First-principles data

Compound & Symmetry & Case & Method & Remark & Result & measured \\
\hline
antifluorite magnesium germanide & - & - & r²SCAN & - & K$_{0}$ 56 GPa & bulk modulus = 54.6 GPa (single crystal, from measured single-crystal elastic constants) \\
USbN & P4/nmm, No. 129 & - & r²SCAN & the magnetic order is undecided & largest local moment 1.60 μ_B; magnetization 0.00 T; magnitude of the spin polarization at the Fermi level 0.0 %; energy of the lowest non-ferromagnetic order relative to the ferromagnetic state -2 meV per magnetic atom & - \\
Na$_{4}$TeO$_{5}$ & P$\bar{1}$, No. 2 & ion: Na, by: vacancy, directions: 1 & a learned potential (on structures that it relaxed and DFT didn't) & - & activation energy for sodium migration by the vacancy mechanism along the most favourable path, from a machine-learned interatomic potential 0.73 eV & - \\
ordered LiC$_{6}$I$_{0.5}$Cl$_{0.5}$ & P3, No. 143 & - & r²SCAN & - & crystallographic density D$_{x}$ 2.39 g cm⁻³; formation energy with respect to competing phases 22 meV/atom; cohesive energy 6.48 eV per atom & - \\
TiNbCo4Al2 & R-3m & - & r²SCAN & - & formation energy per atom -0.52 eV per atom & - \\
Na$_{4}$LiAu$_{3}$O$_{4}$ & Cm, No. 8 & - & r²SCANh & - & calculated E$_{gap}$ 2.73 eV & - \\
dolomite CaMg(CO3)2 & R-3 & - & HSE & - & calculated direct gap E$_{g}$^dir 7.73 eV; crystallographic density D$_{x}$ 2.85 g cm⁻³; formation energy with respect to competing phases -4 meV/atom & density = 2.8 g/cm³ (dolomite) \\
KVMoF$_{6}$ & Cm, No. 8 & - & r²SCAN+U & - & largest local moment 2.26 μ_B; magnetization 0.00 T; energy of the lowest non-ferromagnetic order relative to the ferromagnetic state -57 meV per magnetic atom & - \\